First-principles data

Q: What does r²SCAN+rVV10 give for CsI·2H2O in P4mm?
A: The net spin moment is 0.0 μB per atom.

Q: What does r2SCAN meta-GGA give for CsNaMn4P4 in P4/mmm?
A: The formation energy is -0.7 eV per atom.

Task: estimate the GGA-PBE result for AlPt2Y in Pnma, No. 62.
Answer: cell volume per atom 18 Å³/atom

Q: What does GGA-PBE give for LuSeCl in P21/c, No. 14?
A: The net spin moment is 0.0 μB per atom.

Task: estimate the r2SCAN meta-GGA result for LuBa3S4Cl in I4/mcm, No. 140.
Answer: formation energy -2.4 eV per atom

Experiment gives BPO4 (P3121) a volume of 9.48 Å³/atom (diffraction).
Task: estimate the HSE06 hybrid DFT result for BPO4 in Pc, No. 7.
Answer: cell volume per atom 11 Å³/atom

When HfSe3 (P21/m) is measured, the optical gap is 1.02 eV (ZrSe3 type, diffuse reflectance spectroscopy).
Task: estimate the HSE06 hybrid DFT result for HfSe3 in P21/m.
Answer: calculated electronic band gap 0.9 eV

Q: What does r²SCAN+rVV10 give for CuSbF6 in R-3, No. 148?
A: The calculated density is 4.63 g cm⁻³, the energy relative to competing phases is 61 meV/atom and the cohesive energy is 3.73 eV per atom.